Task: estimate the PBEsol result for Co3Cu3Sb2 (P4mm) (remark: doubtful).
Answer: DOS near EF (about ±0.2 eV) 0.816 states/eV per atom and spin polarization near the Fermi level -22.95 %

Measurements on MgSiAs2 (I-42d) find an optical gap of 1.83 eV (at an unstated temperature).
Q: What does HSE06@PBE give for chalcopyrite MgSiAs2 (I-42d)?
A: The calculated lowest direct band-gap energy E_dir is 1.845 eV.

Q: What does PBEsol give for GeSi3 (P3m1) (-2.4% biaxial strain in the (0001) plane)?
A: The E_strained − E_unstrained is 16.62 meV/atom and the ⟨σ∥⟩ (tension positive) is -5.592 GPa.

Task: estimate the PBEsol result for a 2D sheet of ZrS2.
Answer: calculated band gap Eg 0.90 eV